| compound | space group | case | functional | remark | calculated bandgap [eV] | lab value |
|---|---|---|---|---|---|---|
| RhBiSe | P213 | (001) surface, 6.3 Å film | DFT (PBEsol) | - | 0.00 | - |
| barium triselenide | Cmcm | (0 0 1) facet, 8.8 Å slab | DFT (PBEsol) | - | 0.59 | bulk BaSe3 (P-421m): band gap 1.6 eV (powder, optical absorption edge) |
| BaYCo4P4 | P4/mmm | (101) surface, 3.5 Å film | hybrid DFT (HSE06) | - | 0.00 | - |
| ScSbSeTe2 | C2/m | - | r2SCAN+D3(BJ)+SOC | - | 0.88 | - |
| Zr2ZnAl | Amm2 | (010) surface, 8.4 Å film | HSE12s | - | 0.00 | - |
| V2IrC | R3m | (11-20) facet, 4.2 Å slab | hybrid DFT (HSE06) | - | 0.00 | - |
| RhNi | I41/amd | (1 0 0) facet, 9.0 Å slab | hybrid DFT (HSE06) | - | 0.00 | - |
| Ru3Ir2NiAl2 | - | (110)-oriented film, slab thickness of about 8 Å, surface indexed in the ordered cell | DFT (PBEsol) | - | 0.00 | - |
| MgCu4P2 | P42/mnm | (0 0 1) facet, 9.3 Å slab | HSEsol | - | 0.00 | - |
| LaAs2 | P21/c | (001) surface, 20.3 Å film | DFT (PBEsol) | doubtful: the gap is so narrow that the bands may be crossed or inverted | 0.06 | - |
| NiAs-type cobalt monosulfide | P63/mmc | (10-10) facet, 8.6 Å slab | hybrid DFT (HSE06) | - | 0.00 | - |
| Cs2SrSn2Se4 | C2/m | (0 1 0) facet, 4.2 Å slab | HISS | doubtful: the cells may differ in a second way, such as a distortion that only some of them made, so their differences needn't come from the stated change | 1.91 | - |